Computed values

Experiment gives BaAg2SiS4 (I-42m) a smallest direct gap of 2.7 eV (powder, diffuse reflectance). At the HSE06 level, BaAg2SiS4 (space group I-42m) shows a calculated least direct gap of 2.58 eV.
At the HSE06 level, LiBH3 (space group P21/c) shows a calculated least direct gap of 6.80 eV.